monoclinic KCsO2 [#15]; r²SCAN; reciprocal of the direction-averaged inverse hole effective mass 3.566 m_0
rhombohedral bismuth ferrite, biaxially strained by +2% in the (11-20) plane, cell otherwise fixed; GGA-PBEsol; reciprocal of the direction-averaged inverse hole effective mass 3.041 m_0; maximum atom-resolved spin moment 3.566 μ_B; strain energy per atom 6.819 meV per atom; mean biaxial stress (tension positive) 4.255 GPa; vs lab value: BiFeO3 (R3c): ordered moment = 3.9 μB (for Fe, give or take 0.2, including the spin that spreads onto neighbouring oxygen, at 5 K, by inelastic neutron scattering, on a single crystal)
tetragonal NbTlLi2O4 [#121]; r²SCAN (remark: doubtful); reciprocal of the direction-averaged inverse hole effective mass 3.016 m_0
monoclinic Zr3PbBa2O9 [#5], ε_biax = +2.4% in the (100) plane; GGA-PBEsol (remark: doubtful); reciprocal of the direction-averaged inverse hole effective mass 1.107 m_0
Ba2OsBiO6 [R-3]; TASK (remark: doubtful); reciprocal of the direction-averaged inverse hole effective mass 2.228 m_0
monoclinic Na6AsPS8 [#6], -2% strain applied along the [001] axis; r2SCAN+rVV10 (remark: doubtful); reciprocal of the direction-averaged inverse hole effective mass 2.581 m_0
trigonal PoBiBr [#156]; optB88-vdW; reciprocal of the direction-averaged inverse hole effective mass 0.462 m_0
orthorhombic ReLi3O4 [#44]; TASK (remark: doubtful); reciprocal of the direction-averaged inverse hole effective mass 0.833 m_0
vacancy-ordered double perovskite cesium hexachloroplatinate, under uniaxial strain of +1.6% in the [110] direction, other dimensions fixed; GLLB-SC (remark: doubtful); reciprocal of the direction-averaged inverse hole effective mass 4.527 m_0
SbCl5 [P21/c], at 3 GPa; r2SCAN+D3(BJ); reciprocal of the direction-averaged inverse hole effective mass 2.036 m_0
NaScAg2Cl6 [R3], at 1.5 GPa; HSE (remark: doubtful: two programs disagree under PBEsol); reciprocal of the direction-averaged inverse hole effective mass 3.575 m_0
monoclinic Ta2Sn2O7 [#12], ε_biax = +1% in the (001) plane; r²SCAN; reciprocal of the direction-averaged inverse hole effective mass 0.910 m_0; strain energy per atom 1.143 meV per atom; mean biaxial stress (tension positive) 1.463 GPa
orthorhombic HgCaBaP2 [#36]; SG4; reciprocal of the direction-averaged inverse hole effective mass 0.242 m_0
orthorhombic Lu2SSe2 [#71], under uniaxial strain of +2% in the [001] direction, other dimensions fixed; r²SCAN; reciprocal of the direction-averaged inverse hole effective mass 0.385 m_0; strain energy per atom 1.764 meV per atom; longitudinal stress in uniaxial tension (+) or compression (−) 1.283 GPa
rhombohedral TiPbZnMgO6 [#146]; r2SCAN+rVV10; reciprocal of the direction-averaged inverse hole effective mass 1.952 m_0
cubic YCs3F6 [#225]; HSE (remark: doubtful); reciprocal of the direction-averaged inverse hole effective mass 1.247 m_0
monoclinic C6Cl2N4S2 [#14], 6 GPa; r2SCAN+D3(BJ)-ATM; reciprocal of the direction-averaged inverse hole effective mass 2.320 m_0
beta-beryllium oxide, ε_biax = +1% in the (100) plane; LDA; reciprocal of the direction-averaged inverse hole effective mass 1.216 m_0
Se2S [P21], -3.6% biaxial strain in the (001) plane; rev-vdW-DF2 (remark: doubtful: it relaxed to a cell whose proportions differ from the given one's by over 8%); reciprocal of the direction-averaged inverse hole effective mass 0.513 m_0; strain energy per atom 7.416 meV per atom; mean biaxial stress (tension positive) -1.333 GPa
monoclinic Cu2La2Ba2Se3S3 [#6], ε_biax = +1.5% in the (001) plane; GGA-PBEsol (remark: doubtful); reciprocal of the direction-averaged inverse hole effective mass 1.484 m_0
tetragonal RbCsH2Cl4 [#97]; mBJ (remark: doubtful); reciprocal of the direction-averaged inverse hole effective mass 2.646 m_0
triclinic MnCuO2 [#2], ε_biax = -2% in the (001) plane; GGA-PBEsol; reciprocal of the direction-averaged inverse hole effective mass 1.997 m_0; maximum atom-resolved spin moment 3.431 μ_B; strain energy per atom 5.603 meV per atom; mean biaxial stress (tension positive) -3.800 GPa; vs lab value: unstrained MnCuO2 (triclinic low-temperature crednerite (C-1 setting), P-1): ordered moment = 3.03 μB (for Mn, 4 K, neutron powder diffraction)
C4O2Se4 [P21/c]; rVV10; reciprocal of the direction-averaged inverse hole effective mass 2.492 m_0
monoclinic C12H12S4 [#14]; optB88-vdW; reciprocal of the direction-averaged inverse hole effective mass 0.900 m_0